Compound; Symmetry; Functional; Remark; Result; experimental value
Ba2MnSe3; Pnma; HSE06 hybrid DFT; -; "electronic dielectric constant 5.31; refraction index 2.31; birefringence Δn 0.030; electronic zero-frequency reflectivity R(0) 0.156; electronic part of the polarisability (αel) 25.4 Å³ per formula unit"; -
double perovskite Pb2MgTeO6; Fm-3m; r2SCAN meta-GGA; has imaginary modes; "electronic dielectric constant 5.11; refraction index 2.26; birefringence Δn 0.000; electronic zero-frequency reflectivity R(0) 0.150; electronic part of the polarisability (αel) 17.6 Å³ per formula unit; maximum polar-mode LO frequency ωLO 733 cm⁻¹"; -
cubic Mn3B7O13Br boracite; -; HSE06 hybrid DFT; -; "electronic dielectric constant 3.20; refraction index 1.79; birefringence Δn 0.000; electronic zero-frequency reflectivity R(0) 0.080; electronic part of the polarisability (αel) 23.3 Å³ per formula unit"; -
YTa3O9; P21/m; HSE06 hybrid DFT; -; "electronic dielectric constant 4.52; refraction index 2.13; birefringence Δn 0.094; electronic zero-frequency reflectivity R(0) 0.130; electronic part of the polarisability (αel) 20.7 Å³ per formula unit"; -
NbVF6; P-1; r2SCAN+U and HSE06; -; "electronic dielectric constant 2.87; ionic contribution to the dielectric constant 2.57; refraction index 1.69; birefringence Δn 0.062; electronic zero-frequency reflectivity R(0) 0.066; electronic part of the polarisability (αel) 10.6 Å³ per formula unit"; -
TiMnIrGe; F-43m; HSE06 hybrid DFT; -; "electronic dielectric constant 18.6; refraction index 4.31; birefringence Δn 0.000; electronic zero-frequency reflectivity R(0) 0.389; electronic part of the polarisability (αel) 10.8 Å³ per formula unit"; -
La2InGaO6; P21/c; r2SCAN meta-GGA; -; "electronic dielectric constant 4.55; ionic contribution to the dielectric constant 19.6; refraction index 2.13; birefringence Δn 0.030; electronic zero-frequency reflectivity R(0) 0.131; electronic part of the polarisability (αel) 16.8 Å³ per formula unit"; -
CdSO4·H2O; P21/c; r2SCAN meta-GGA; -; "electronic dielectric constant 2.68; ionic contribution to the dielectric constant 4.34; refraction index 1.64; birefringence Δn 0.062; electronic zero-frequency reflectivity R(0) 0.058; electronic part of the polarisability (αel) 8.39 Å³ per formula unit"; refractive index 1.624 (powder, at 589 nm, middle principal value, grain immersion in white light)
Ba2CuSbO6; I4/mmm; HSE06 hybrid DFT; -; "electronic dielectric constant 6.39; refraction index 2.53; birefringence Δn 0.595; electronic zero-frequency reflectivity R(0) 0.188; electronic part of the polarisability (αel) 20.9 Å³ per formula unit"; -
Mg2TeS; I-42d; HSE06 hybrid DFT; -; "electronic dielectric constant 4.47; refraction index 2.12; birefringence Δn 0.006; electronic zero-frequency reflectivity R(0) 0.128; electronic part of the polarisability (αel) 14.0 Å³ per formula unit"; -
orthorhombic Ca2Si; Pnma; r2SCAN meta-GGA; -; "electronic dielectric constant 12.6; ionic contribution to the dielectric constant 12.2; refraction index 3.55; birefringence Δn 0.159; electronic zero-frequency reflectivity R(0) 0.314; electronic part of the polarisability (αel) 15.7 Å³ per formula unit"; Ca2Si (Pnma): refractive index 3.53 (film, transmission and reflection spectra)
InGeSe; R-3m; r2SCAN and r2SCAN+rVV10; -; "electronic dielectric constant 9.57; ionic contribution to the dielectric constant 1.99; refraction index 3.09; birefringence Δn 0.171; electronic zero-frequency reflectivity R(0) 0.262; electronic part of the polarisability (αel) 14.5 Å³ per formula unit"; -
α-ZnP2O6; C2/c; r2SCAN meta-GGA; -; "electronic dielectric constant 2.77; ionic contribution to the dielectric constant 4.03; refraction index 1.66; birefringence Δn 0.019; electronic zero-frequency reflectivity R(0) 0.062; electronic part of the polarisability (αel) 9.05 Å³ per formula unit"; ZnP2O6 (amorphous): refractive index 1.526 (at 546.1 nm)
Rb2CuFe(CN)6; I4/mmm; r2SCAN and HSE06; has imaginary modes; "electronic dielectric constant 2.77; refraction index 1.66; birefringence Δn 0.049; electronic zero-frequency reflectivity R(0) 0.062; electronic part of the polarisability (αel) 24.2 Å³ per formula unit; maximum polar-mode LO frequency ωLO 2171 cm⁻¹"; -
Cu6TaNbS8; P-4m2; HSE06 hybrid DFT; -; "electronic dielectric constant 5.35; refraction index 2.31; birefringence Δn 0.000; electronic zero-frequency reflectivity R(0) 0.157; electronic part of the polarisability (αel) 46.8 Å³ per formula unit"; -
MgZnSn2As4; I-4; r2SCAN and r2SCAN+rVV10; -; "electronic dielectric constant 11.5; ionic contribution to the dielectric constant 2.26; refraction index 3.40; birefringence Δn 0.055; electronic zero-frequency reflectivity R(0) 0.297; electronic part of the polarisability (αel) 38.9 Å³ per formula unit"; -
K4SrSi3O9; Ama2; r2SCAN meta-GGA; has imaginary modes; "electronic dielectric constant 2.53; refraction index 1.59; birefringence Δn 0.003; electronic zero-frequency reflectivity R(0) 0.052; electronic part of the polarisability (αel) 21.0 Å³ per formula unit; maximum polar-mode LO frequency ωLO 1075 cm⁻¹"; -
Cu2CdSiTeS3; Cm; r2SCAN meta-GGA; -; "electronic dielectric constant 7.74; ionic contribution to the dielectric constant 2.87; refraction index 2.78; birefringence Δn 0.107; electronic zero-frequency reflectivity R(0) 0.222; electronic part of the polarisability (αel) 27.9 Å³ per formula unit"; -
Li2C5O5·2H2O; C2/c; r2SCAN and r2SCAN+rVV10; -; "electronic dielectric constant 2.94; ionic contribution to the dielectric constant 3.29; refraction index 1.71; birefringence Δn 0.312; electronic zero-frequency reflectivity R(0) 0.069; electronic part of the polarisability (αel) 16.2 Å³ per formula unit"; -
Co3AsO8; C2/m; HSE06 hybrid DFT; -; "electronic dielectric constant 6.09; refraction index 2.47; birefringence Δn 0.525; electronic zero-frequency reflectivity R(0) 0.179; electronic part of the polarisability (αel) 18.6 Å³ per formula unit"; -
Mn3O2F4; P42/mnm; HSE06 hybrid DFT; -; "electronic dielectric constant 3.24; refraction index 1.80; birefringence Δn 0.171; electronic zero-frequency reflectivity R(0) 0.082; electronic part of the polarisability (αel) 10.9 Å³ per formula unit"; -
alpha-CoI2; P-3m1; r2SCAN+U+rVV10 and PBEsol+U; -; "electronic dielectric constant 6.30; ionic contribution to the dielectric constant 2.32; refraction index 2.51; birefringence Δn 0.303; electronic zero-frequency reflectivity R(0) 0.185; electronic part of the polarisability (αel) 14.3 Å³ per formula unit"; -
ZnAlAsSe; R3m; HSE06 hybrid DFT; -; "electronic dielectric constant 7.07; refraction index 2.66; birefringence Δn 0.011; electronic zero-frequency reflectivity R(0) 0.206; electronic part of the polarisability (αel) 14.6 Å³ per formula unit"; -
KVHSe2O7; P21/m; r2SCAN+U and HSE06; has imaginary modes; "electronic dielectric constant 3.17; refraction index 1.78; birefringence Δn 0.198; electronic zero-frequency reflectivity R(0) 0.079; electronic part of the polarisability (αel) 16.7 Å³ per formula unit; maximum polar-mode LO frequency ωLO 1488 cm⁻¹"; -
BaSn2IF5; Pmma; HSE06 hybrid DFT; -; "electronic dielectric constant 3.87; refraction index 1.97; birefringence Δn 0.229; electronic zero-frequency reflectivity R(0) 0.106; electronic part of the polarisability (αel) 21.6 Å³ per formula unit"; -
CoSeO3·H2O; P21/c; HSE06 hybrid DFT; -; "electronic dielectric constant 3.13; refraction index 1.77; birefringence Δn 0.151; electronic zero-frequency reflectivity R(0) 0.077; electronic part of the polarisability (αel) 8.56 Å³ per formula unit"; -
Ba4MgGe2N6; Fddd; HSE06 hybrid DFT; -; "electronic dielectric constant 5.25; refraction index 2.29; birefringence Δn 0.096; electronic zero-frequency reflectivity R(0) 0.154; electronic part of the polarisability (αel) 33.7 Å³ per formula unit"; -
Ag2RhF8; C2/m; PBEsol+U; -; "electronic dielectric constant 5.31; ionic contribution to the dielectric constant 3.24; refraction index 2.30; birefringence Δn 0.721; electronic zero-frequency reflectivity R(0) 0.156; electronic part of the polarisability (αel) 21.7 Å³ per formula unit"; -
SrMgSn(PO4)2; P-1; HSE06 hybrid DFT; -; "electronic dielectric constant 2.82; refraction index 1.68; birefringence Δn 0.045; electronic zero-frequency reflectivity R(0) 0.064; electronic part of the polarisability (αel) 17.1 Å³ per formula unit"; -
InO; I4/mmm; r2SCAN meta-GGA; -; "electronic dielectric constant 5.25; ionic contribution to the dielectric constant 4.95; refraction index 2.29; birefringence Δn 0.480; electronic zero-frequency reflectivity R(0) 0.154; electronic part of the polarisability (αel) 5.10 Å³ per formula unit"; -
GaSiSe; R-3m; HSE06 hybrid DFT; -; "electronic dielectric constant 7.70; refraction index 2.77; birefringence Δn 0.325; electronic zero-frequency reflectivity R(0) 0.221; electronic part of the polarisability (αel) 11.5 Å³ per formula unit"; -
ZrRuTe; F-43m; r2SCAN meta-GGA; -; "electronic dielectric constant 15.7; ionic contribution to the dielectric constant 10.2; refraction index 3.96; birefringence Δn 0.000; electronic zero-frequency reflectivity R(0) 0.356; electronic part of the polarisability (αel) 12.3 Å³ per formula unit"; -